Simulation summary

Formula & Symmetry & System & Theory & Remark & Result & experiment \\
\hline
monoclinic ordered Hf$_{0.25}$Zr$_{0.75}$N & C2/m & -1% uniaxial strain along [100] & DFT (PBE) & - & density of states within about 0.2 eV of the Fermi level 0.329 states/eV per atom; energy relative to the unstrained cell 1.251 meV/atom; uniaxial stress, positive in tension -3.230 GPa & - \\
Ge3Si5 & Pm & -0.8% uniaxial strain along [100] & DFT (PBE) & - & volume 21.5 Å³ per atom & - \\
monoclinic GaInS$_3$ & C2/m & - & DFT (PBEsol) & - & bulk modulus 63 GPa & - \\
rhombohedral cadmium dichloride & R$\bar{3}$m & +1% biaxial strain in the (0001) plane & r²SCAN+D3(BJ) & - & calculated smallest direct gap 4.136 eV & unstrained CdCl2 (R-3m): band gap = 6.4 eV (single crystal, near-normal-incidence reflectance) \\
rhombohedral diantimony trisulfide & R$\bar{3}$m & - & PBE+D3(BJ) & - & shear modulus (Hill average) 25.60 GPa; Young's modulus (Hill average) 62.87 GPa; elastic constant C11 101.3 GPa; elastic constant C12 28.48 GPa; elastic constant C13 20.54 GPa & - \\
tetragonal ordered Sn$_{0.25}$Si$_{0.75}$ & P$\bar{4}$m2 & +3% biaxial strain in the (001) plane & r2SCAN meta-GGA & - & calculated smallest direct gap 0.615 eV & - \\
CaO3 & Pmm2 & - & SevenNet-0 (machine-learned potential) & doubtful: it relaxed to a cell whose proportions differ from the given one's by over 8%; without LO-TO splitting & top optical phonon 426 cm⁻¹ & - \\
cubic GaRu$_3$ & Fm$\bar{3}$m & - & DFT (PBEsol) & - & volume 13.7 Å³ per atom & - \\
hexagonal Pt$_2$Si$_3$ & P6$_3$/mmc & - & DFT (PBE) & - & lattice constant a 3.940 Å; lattice constant c 12.10 Å; density 9.690 g/cm³; mean distance to the nearest neighbour 2.478 Å; shortest distance from Pt to its first shell of neighbours 2.434 Å; longest distance from Pt to its first shell of neighbours 2.733 Å & Pt2Si3 (P63/mmc): a = 3.841, c = 11.924 Å (film, X-ray diffraction) \\
cubic C$_3$Hf$_4$N & Pm$\bar{3}$m & - & DFT (PBEsol) & - & energy of formation -1.28 eV per atom & - \\
fcc metallic silver & - & - & GFN1-xTB (tight binding) & - & volume 18.9 Å³ per atom & volume = 16.87 Å³/atom (diffraction) \\
RbCaF3 & Pm-3m & - & r2SCAN meta-GGA & - & volume 17.6 Å³ per atom & volume = 17.56 Å³/atom (diffraction) \\
monoclinic ordered W$_{0.75}$Mo$_{0.25}$Te$_{0.25}$Se$_{1.75}$ & Pm & -1.5% biaxial strain in the (001) plane & MACE-MPA-0+D3(BJ) (machine-learned potential) & - & volume 20.7 Å³ per atom & - \\
rhombohedral Ga$_2$InO$_6$Sc & R3 & - & MACE-MPA-0 (machine-learned potential) & without LO-TO splitting & top optical phonon 626 cm⁻¹ & - \\
trigonal HgSeTe$_2$Zn$_2$ & P3m1 & +3% biaxial strain in the (10-10) plane & PET-OMAD-S (machine-learned potential) & - & volume 29.1 Å³ per atom & - \\
ordered W$_{0.25}$Mo$_{0.75}$S$_3$ & - & sheet & revPBE & - & work function 5.12 eV & - \\